We ran GW (G0W0 from LDA) on K2PdC2 (P-3m1, trigonal) (at the lattice parameters of Rb2PdC2) and found that its computed lowest direct bandgap is 1.839 eV. As measured, unstrained K2PdC2 (P-3m1) has a smallest direct gap of 2.55 eV (powder, diffuse reflectance).
When CuCrS2 (copper chromium disulfide) (R-3m, rhombohedral) is calculated with MACE-MPA-0 (machine-learned potential), the E_f is -0.47 eV per atom.
When NbPtTe4 (P2/m, monoclinic) is calculated with LDA (remark: doubtful: it includes the strain energy of another functional's geometry), the E_f is -0.26 eV per atom.
We ran GGA-PBEsol on ZrCrN2 (P-6) (remark: doubtful) and found that its atomic volume is 10.4 A^3/atom.
We ran TPSS on TiAlSb2 (P-4m2, tetragonal) and found that its magnetization M is 0.25 Bohr magnetons per atom.
When fluorite-type cobalt disilicide (Fm-3m, cubic) is calculated with r²SCAN, the cell parameter a is 5.314 Å, the density is 5.096 g/cc, the mean distance to the closest neighbouring atom is 2.301 Å, the shortest Si nearest-neighbour distance is 2.301 Å and the maximum first-shell Si–neighbour separation r_max is 2.301 Å. As measured, CoSi2 (Fm-3m) has a = 5.356 Å (CaF2 structure, 298 K) and a density of 4.9 g/cm³ (300 K).
We ran GGA-PBEsol on B4PN3 (P-43m) and found that its lowest zone-centre optic mode frequency (negative when imaginary) is 476.0 1/cm, its mean electronic dielectric constant ε∞ is 6.175, its long-wavelength index of refraction (isotropic average) is 2.485 and its birefringence (ne − no) is 0.000.
When cubic cadmium sulphide (F-43m, cubic) (biaxial ε∥ = -0.5%, (110) plane) is calculated with GGA-PBEsol (remark: doubtful), the mean electronic dielectric constant ε∞ is 6.435 and the long-wavelength index of refraction (isotropic average) is 2.537. Experiment gives unstrained CdS (hawleyite, F-43m) a refractive index of 2.5 (at 589 nm). Experiment gives unstrained CdS (zincblende, F-43m) an electronic permittivity of 5.27.
When Zn4SSe2Te (Pmm2, orthorhombic) (uniaxial strain ∥ [100]: +1%) is calculated with Stillinger-Weber (force field), the elastic strain energy is 0.734 meV per atom and the uniaxial stress σ (positive in tension) is 1.006 GPa.
We ran PET-OMat-S (machine-learned potential) on Li2SnWTe6 (R3, rhombohedral) and found that its E_f is -0.23 eV per atom.
We ran GGA-PBEsol on MgPb2Se2Te (Imm2, orthorhombic) (biaxial ε∥ = -0.75%, (010) plane) and found that its cell parameter a is 4.180 Å, its unit-cell parameter b is 6.179 Å, its lattice constant c is 12.71 Å, its density is 7.330 g/cc, its mean distance to the closest neighbouring atom is 2.865 Å and its shortest Pb nearest-neighbour distance is 2.938 Å.
We ran r²SCAN+D3(BJ) on GaAl2Bi3 (P3m1, trigonal) and found that its computed VBM–CBM gap is 0.00 eV.
We ran GGA-PBE on NiPtAsI (P3m1, trigonal) and found that its density of states within about 0.2 eV of the Fermi energy is 0.621 states/eV per atom and its mean carrier speed at the Fermi energy is 3.387 10⁵ m/s.
We ran PBE+D3(BJ) on Cs2AuInI6 (P4/mmm, tetragonal) and found that its density of states within about 0.2 eV of the Fermi energy is 0.125 states/eV per atom.
We ran r²SCAN on ordered In0.25Al0.75N (Cm, monoclinic) and found that its cell parameter a is 11.77 Å, its unit-cell parameter b is 3.202 Å, its lattice constant c is 5.574 Å, its density is 4.501 g/cc, its mean distance to the closest neighbouring atom is 1.917 Å and its conventional-cell β is 117.8 deg.
We ran PBE+U on CsFeNiF5 (Imma, orthorhombic) and found that its cell parameter a is 6.568 Å, its unit-cell parameter b is 7.601 Å and its lattice constant c is 10.77 Å.